First-principles data

formula, space group, case, measured, functional, result
H1 N1 Sr2, "P-3m1, no. 164", fixed Ba2NH cell, -, r²SCAN, computed minimum direct band gap 2.097 eV
F2 Ni1 O2, "P-1, no. 2", uniaxial strain ∥ [010]: +1.2%, -, rVV10, computed minimum direct band gap 0.739 eV
alpha-GeSe, Pnma, -1% biaxial strain in the (001) plane, "unstrained GeSe (Pnma): smallest direct gap = 1.15 eV (single crystal, room-temperature absorption)", rVV10, computed minimum direct band gap 1.006 eV
As1 Bi1 Ca2 Mg1, "Cmc21, no. 36", -, -, r²SCAN, computed minimum direct band gap 1.251 eV
K1 La2 Nb1 O6, "C2/m, no. 12", "+3% equibiaxial strain in (010), other strain components zero", -, evGW0@r2SCAN, computed minimum direct band gap 5.949 eV
half-Heusler TaPtGa, -, -, -, LDA, computed minimum direct band gap 0.910 eV
LaCu2BiO2Se2, P4mm, +1% biaxial strain in the (100) plane, -, GGA-PBEsol, computed minimum direct band gap 0.202 eV
Mg1 O6 Sc2 Sn1, "R3, no. 146", -, -, GGA-PBEsol, computed minimum direct band gap 3.780 eV
zinc-blende BeO, -, (001) in-plane biaxial strain of -1.5%, "unstrained BeO (wurtzite, P63mc): band gap = 10.6 eV", r²SCAN, computed minimum direct band gap 8.633 eV
Be2CdHgS4, I-4, -, -, HSE, computed minimum direct band gap 2.904 eV
Mg3 O6 Y2, "R3m, no. 160", -, -, DSH, computed minimum direct band gap 5.252 eV
ordered Mg0.5Cd0.5GeAs2, "I-4, no. 82", uniaxial strain ∥ [100]: +2%, -, HSE, "computed minimum direct band gap 0.951 eV; E_strain 1.896 meV/atom; uniaxial stress (+ tensile, − compressive) 1.239 GPa"